Computed values

[GW (G0W0 from PBE)] tetragonal Li2IBr (space group P4/mmm): theoretical lowest direct band-gap energy E_dir = 6.234 eV
[EAM (force field)] orthorhombic W3Mo3PtAg (space group Pmmm) (remark: without LO-TO splitting): highest Γ-point phonon frequency = 194 1/cm
[PBE+D4] orthorhombic Na3PAs2Cl2 (space group Fmm2), lattice fixed to that of Na3PAs2Br2: theoretical lowest direct band-gap energy E_dir = 0.872 eV
[GGA-PBE] tetragonal SiO2 (silica) (space group I4/mmm), (001) biaxial strain, ε∥ = +1.5%, ε⊥ = 0: CBM effective mass = 0.57 mₑ; vs expt.: SiO2 (amorphous): electron mass 0.5 m_e (film, tunnelling effective mass, thermally grown thin oxide, Fowler-Nordheim tunnelling)
[GGA-PBE] Zn2Al5 (space group C2/m), -3% biaxial strain in the (001) plane: average volume per atom = 16 Å³/atom
[GGA-PBEsol] cubic Ca3Ga (space group Fm-3m), 6 GPa: DOS near EF (about ±0.2 eV) = 0.745 states/eV per atom, Fermi velocity averaged over the Fermi surface = 3.369 10⁵ m/s
[HSE06@PBE] vacancy-ordered double perovskite Cs2TeCl6 (space group Fm-3m), -1.5% uniaxial strain along [110], other dimensions held: theoretical band gap Eg = 3.4 eV; vs expt.: unstrained Cs2TeCl6 (Fm-3m): optical gap 3.15 eV (powder, 300 K, UV-vis absorption)
[GGA-PBE] InAlS3 (space group R3c), +1.5% shear strain between [11-20] and [0001]: ΔE vs. the undeformed cell = 0.429 meV per atom, stress in shear = 0.459 GPa
[GGA-PBE] CuAu-ordered InGaSb2, -3% (110) biaxial strain: a = 4.538 Å, unit-cell edge length c = 6.251 Å, density = 5.531 g/cc, mean nearest-neighbour distance = 2.726 Å, d_min(In–first shell) = 2.818 Å, d_max from In to its first coordination shell = 2.818 Å
[GGA-PBEsol] rhombohedral NbMo3 (space group R-3m): average volume per atom = 16 Å³/atom
[GLLB-SC] hexagonal HgZn2S3 (space group P63mc): theoretical lowest direct band-gap energy E_dir = 1.567 eV
[r2SCAN meta-GGA] tetragonal CaWO4 (calcium tungstate) (space group I41/amd): Hill shear modulus = 29.46 GPa, Young's modulus (Voigt–Reuss–Hill average) = 78.81 GPa, second-order elastic constant C11 = 156.7 GPa, second-order elastic constant C12 = 35.08 GPa, second-order elastic constant C13 = 47.42 GPa; vs expt.: CaWO4 (I41/a): Young's modulus 96 GPa; CaWO4 (tetragonal, I41/a): shear modulus 37.23 GPa (293 K, Hill average of single-crystal elastic constants)
[PET-OMat-S (machine-learned potential)] NbP (space group I41md), +0.75% biaxial strain in the (001) plane (remark: without LO-TO splitting): highest Γ-point phonon frequency = 362 1/cm; vs expt.: unstrained NbP (non-centrosymmetric body-centred tetragonal (NbAs type), I41md): highest zone-centre phonon 389.2 cm⁻¹ (single crystal, 300 K, polarized micro-Raman)
[SevenNet-l3i5 (machine-learned potential)] Y2ZrN2S2 (space group P-6m2): average volume per atom = 19 Å³/atom
[PBE+D3(BJ)] trigonal WSTe (space group P-3m1): a = 3.321 Å, unit-cell edge length c = 12.98 Å, density = 9.202 g/cc, mean nearest-neighbour distance = 2.523 Å
[PET-OMat-S (machine-learned potential)] orthorhombic Sc3InN4 (space group Cmmm): average volume per atom = 12 Å³/atom